Computed values

ferrous pyrophosphate (space group #12) by MACE-MPA-0 (machine-learned potential) (remark: doubtful: it relaxed to a cell whose proportions differ from the given one's by over 8%) -> mean atomic volume 11.5 Å³/atom [observed: Fe2P2O7 (P21/c): volume = 11.11 Å³/atom (298 K, diffraction)]
lithium zinc bromide (space group #82) by r2SCAN meta-GGA -> mean atomic volume 27.2 Å³/atom [observed: Li2ZnBr4 (Pnma): volume = 24.79 Å³/atom (diffraction)]
Sc2GeMoO8 (space group I-4) by HSE06 hybrid DFT -> formation energy from the elements -2.62 eV/atom
Sr-Mg-In compound SrMg6In2 (space group #123) by vdW-DF3-opt2 -> formation energy from the elements -0.16 eV/atom
TiNbCN (space group #25) by DFT (PBEsol) -> bulk modulus 270 GPa
H2HgNCl (space group #51), +0.5% [010] uniaxial strain by MACE-MPA-0+D3(BJ) (machine-learned potential) -> mean atomic volume 15.7 Å³/atom
ordered Mg0.75Hg0.25O (space group #166) by HSE06 hybrid DFT -> calculated E_g (direct) 2.573 eV
Re-Al-Pb compound ReAlPb (space group #107) by SOGGA -> G_H 101.8 GPa, modulus of elasticity (Hill average) 249.1 GPa, C11 280.8 GPa, C12 113.0 GPa, C13 94.40 GPa, C33 204.5 GPa
Sc3VO4Cl4 (space group #42) by BEEF-vdW -> maximum site-projected spin moment 1.838 Bohr magnetons
Zn-Al compound ZnAl3 (space group #187) by HISS -> bulk modulus 79 GPa
Mg5ZnS2Se2Te2 (space group P1) by DFT (PBEsol) -> static ε_r 8.1
CuPN2 (space group #122), (110)-plane biaxial strain: -0.8% by HSE06 hybrid DFT -> calculated band-gap energy 3.26 eV
Hf3ZrIr4As4 (space group P-43m) by PET-OMAD-S (machine-learned potential) -> bulk modulus 146 GPa
H2As2ZrO6 (space group #147) by rVV10 -> G_H 28.31 GPa, modulus of elasticity (Hill average) 66.73 GPa, C11 94.55 GPa, C12 -3.49 GPa, C13 26.53 GPa, C33 36.57 GPa
Au-Cu compound AuCu (space group #59) by HSE06 hybrid DFT -> calculated band-gap energy 0.00 eV
Pd-In compound PdIn (space group #166) by PBEsol+DMFT -> largest paramagnetic-state d-shell local moment at long times 0.020 Bohr magnetons, largest unscreened (instantaneous) d-shell local moment 0.660 Bohr magnetons, quasi-particle mass in units of the bare band mass 1.013
lithium barium antimonide (LiBaSb) (space group #187) by GW (G₀W₀@PBE) -> calculated E_g (direct) 1.119 eV
As2Se3 (space group C2/m), +3% uniaxial strain along [100] by rVV10 (remark: without LO-TO splitting) -> highest Γ-point phonon frequency 228 cm^-1
ordered Sn0.3Si0.7 (space group #119), at 0.5 gigapascals by PET-OMAD-S (machine-learned potential) -> mean atomic volume 23.6 Å³/atom
SrMg2Pb2 (space group I4/mmm) by HSE06 hybrid DFT -> calculated band-gap energy 0.00 eV
Sr3GeO4 (space group #38) by evGW0@r2SCAN -> calculated band-gap energy 3.57 eV
Mg-La-Y compound MgLa2Y (space group #99), ε_biax = +1.6% in the (001) plane, all other strains zero by r2SCAN meta-GGA -> calculated band-gap energy 0.00 eV
CaYSbS (space group R3m) by LDA+SOC -> average DOS within approximately ±0.2 eV of the Fermi level 0.114 states/eV per atom
CaBiO2Cl (space group #11) by DFT-LDA -> calculated E_g (direct) 3.672 eV